Simulation summary

K₂PdHg₂Cl₈ (C2/m), -1.5% biaxial strain in the (100) plane by DFT-LDA (remark: doubtful: it relaxed to a cell whose proportions differ from the given one's by over 8%) -> volume per atom 22.0 Å3/atom
SrB₂S₄ (R-3), +3% biaxial strain in the (0001) plane, other dimensions held by HSE -> calculated E_gap 4.09 eV
MoTa₂Se₄ (C2/m) by PET-OMat-S (machine-learned potential) -> lowest zone-center optical phonon frequency (negative if imaginary) 82.87 1/cm
Ca₃MgZn₂N₂As₂ (Pm) by GGA-PBEsol -> optical absorption threshold at 10 per micron 2.050 eV, R(589 nm) 38.25 %, real part of the complex refractive index at 589 nm 4.162, extinction coefficient at 589 nm 0.560, real part of the complex refractive index at 193 nm 1.486, extinction coefficient at 193 nm 1.902
MgMnRhPt (F-43m) by r²SCAN -> calculated E_gap 0.00 eV
MgCdSe₂ (P4/mmm) by r²SCAN -> volume per atom 21.9 Å3/atom
MgZn₅S₆ (C222) by mTASK -> optical absorption threshold at 10 per micron 5.475 eV, R(589 nm) 12.74 %, real part of the complex refractive index at 589 nm 2.110, extinction coefficient at 589 nm 0.000, real part of the complex refractive index at 193 nm 2.750, extinction coefficient at 193 nm 0.760
MnCoPtAu₆ (Cm) by SevenNet-0 (machine-learned potential) -> incompressibility 147 GPa
EuPtGe₃ (I4mm) by GGA-PBEsol -> maximum local spin moment 6.517 μ_B
Ir2HgGa (Fm-3m) by PET-MAD-S 1.6 (machine-learned potential) -> incompressibility 198 GPa
Rh4CuAl3 (R-3m), +0.5% uniaxial strain along [1-100] by GGA-PBEsol -> density of states N(E) averaged over approximately EF ± 0.2 eV 0.368 states/eV per atom, energy relative to the unstrained structure 0.267 meV per atom, uniaxial stress (tension positive) 1.361 GPa
cubic double perovskite Sr₂AlTaO₆, +2% uniaxial strain along [110] by GGA-PBEsol -> median optical transition energy 8.828 eV, energy relative to the unstrained structure 3.967 meV per atom, uniaxial stress (tension positive) 5.537 GPa
ZrPt₂Se₆ (P-31m) by HSE06+D3(BJ) -> calculated E_gap 1.31 eV
Cs2InSb (P21/m), -1% uniaxial strain along [010] by HSE -> calculated lowest direct band-gap energy E_dir 0.809 eV, hole conductivity effective mass (directional harmonic mean) 1.242 mₑ, energy relative to the unstrained structure 0.433 meV per atom, uniaxial stress (tension positive) -0.281 GPa
UFeS₃ (Cmcm) by GGA-PBEsol -> a 3.629 Å, cell parameter along the b axis 10.35 Å, c lattice constant 8.433 Å, crystal density 8.177 g cm⁻³, average distance from each atom to its closest neighbor 2.364 Å, minimum distance from Fe to its nearest neighbors 2.256 Å
NiTiSb₂O₈ (Cmmm) by SevenNet-0 (machine-learned potential) -> G_Hill 81.67 GPa, VRH Young's modulus 210.7 GPa, νH 0.290, longitudinal sound velocity vl (polycrystalline) 6.899 km s⁻¹, polycrystalline transverse sound velocity 3.754 km s⁻¹, θD^el 553.7 K
VMnIrRh (Pmmm) by GGA-PBEsol (remark: doubtful) -> lowest zone-center optical phonon frequency (negative if imaginary) 128.4 1/cm
spinel CdAl₂O₄, at 4 GPa by OFR2 -> volume per atom 10.3 Å3/atom
TiIrCoPt (F-43m) by PBEsol+DMFT -> largest long-lived d-shell local moment in the paramagnetic state 1.023 μ_B, maximum equal-time d-shell moment 1.671 μ_B, quasiparticle mass enhancement 1.855
Fe₂PtAu₃Ir₂ (Pmmm) by v2-sregTM -> magnetic moment 1.07 μ_B/atom
S (I4/mmm) by r²SCAN+D3(BJ) -> density of states N(E) averaged over approximately EF ± 0.2 eV 0.314 states/eV per atom, mean carrier speed at the Fermi energy 9.166 10⁵ m/s
Fe₂PdPtTe₈ (C2/m) by DFT-LDA -> magnetic moment 0.09 μ_B/atom
Cu₂HgSiSTe₃ (Cm) by GGA-PBEsol -> a 8.384 Å, cell parameter along the b axis 8.431 Å, c lattice constant 6.983 Å, crystal density 6.387 g cm⁻³, average distance from each atom to its closest neighbor 2.403 Å, lattice angle β of the conventional cell 125.7 degrees
CsSbN₂ (Fd-3m), at 1 GPa by GW (G0W0@HSE06) -> calculated E_gap 2.13 eV
IrGa₄Al (I4/mcm), -2.4% biaxial strain in the (001) plane by r²SCAN -> volume per atom 16.1 Å3/atom
FeCo₃Ni₃ (I4mm) by DFT-LDA -> E_f 0.00 eV per atom
C14 TiCr₂ (P6₃/mmc), -1.5% biaxial strain in the (10-10) plane by r²SCAN-L -> calculated E_gap 0.00 eV
Li₂TaBiO₆ (R3) by revTPSS -> electron effective mass 0.72 mₑ
Pd₅Cu₃ (P4/mmm) by GGA-PBEsol -> density of states N(E) averaged over approximately EF ± 0.2 eV 1.123 states/eV per atom
Y₉In₃O₂ (P-3m1) by GGA-PBEsol -> density of states N(E) averaged over approximately EF ± 0.4 eV 0.771 states/eV per atom
Hf2SnS2Se4 (P3m1) by PET-OMat-S+D3(BJ) (machine-learned potential) (remark: without LO-TO splitting) -> highest Γ-point phonon frequency 326 1/cm
VRh (Pmma) by PET-OMat-S (machine-learned potential) -> volume per atom 13.8 Å3/atom [experiment: VRh (P4/mmm): volume = 13.58 Å³/atom (diffraction)]